With SevenNet-0 (machine-learned potential), we obtain for SnPbGe3Si3 in Pm (-0.8% biaxial strain in the (001) plane) (remark: without LO-TO splitting) a highest zone-center phonon of 341 cm⁻¹.
Calculations on RbGdIn2I6 in R3, No. 146 with HSE06 hybrid DFT (remark: without LO-TO splitting) yield a highest zone-center phonon of 124 cm⁻¹.
Calculations on CaLaAgGa in F-43m, No. 216 with HSEsol (remark: without LO-TO splitting) yield a highest zone-center phonon of 175 cm⁻¹.
Calculations on GaAlNP in P3m1, No. 156 with r2SCAN meta-GGA (remark: without LO-TO splitting) yield a highest zone-center phonon of 731 cm⁻¹.
Calculations on Co2SnGe2 in P-3m1 with GGA-PBEsol (remark: without LO-TO splitting) yield a highest zone-center phonon of 318 cm⁻¹.
Calculations on Ru3Pt2Ni in P4/mmm, No. 123 with GGA-PBEsol (remark: without LO-TO splitting) yield a highest zone-center phonon of 252 cm⁻¹.
With GGA-PBEsol, we obtain for MgCd2HgS4 in P3m1, No. 156 (remark: without LO-TO splitting) a highest zone-center phonon of 350 cm⁻¹.
Calculations on SrCaF4 in Cmmm, No. 65 with r2SCAN meta-GGA (remark: without LO-TO splitting) yield a highest zone-center phonon of 418 cm⁻¹.
With r²SCAN+rVV10, we obtain for α-PbO in P4/nmm, No. 129 (remark: without LO-TO splitting) a highest zone-center phonon of 421 cm⁻¹.
Calculations on IrSF in P3m1, No. 156 with DFT-LDA (remark: without LO-TO splitting) yield a highest zone-center phonon of 480 cm⁻¹.
Calculations on zinc-blende ZnO (uniaxial [110] strain of -0.8%) with HSE06 hybrid DFT (remark: without LO-TO splitting) yield a highest zone-center phonon of 393 cm⁻¹. In the lab, unstrained ZnO (P63mc) shows a highest zone-centre phonon of 551.7 cm⁻¹ (single crystal, 10 K, inelastic neutron scattering).
With GGA-PBEsol, we obtain for InAlPSb in Pmc21, No. 26 (remark: without LO-TO splitting) a highest zone-center phonon of 378 cm⁻¹.
With r2SCAN meta-GGA, we obtain for Hf4PtPd in P4/mmm, No. 123 (uniaxial [001] strain of -2.4%) (remark: without LO-TO splitting) a highest zone-center phonon of 181 cm⁻¹.
Calculations on CN6O in Pnma (at 8 GPa) with MACE-MPA-0+D3(BJ) (machine-learned potential) (remark: without LO-TO splitting) yield a highest zone-center phonon of 2217 cm⁻¹.
With WC, we obtain for CaF2-type CrO2 (remark: without LO-TO splitting) a highest zone-center phonon of 610 cm⁻¹. When CrO2 (P42/mnm) is measured, the highest zone-centre phonon is 682 cm⁻¹ (polarized Raman spectroscopy).
With r2SCAN meta-GGA, we obtain for In2Ga4PAs5 in Pmm2, No. 25 (uniaxial strain ∥ [001]: -3.6%, transverse dimensions constant) (remark: without LO-TO splitting) a highest zone-center phonon of 376 cm⁻¹.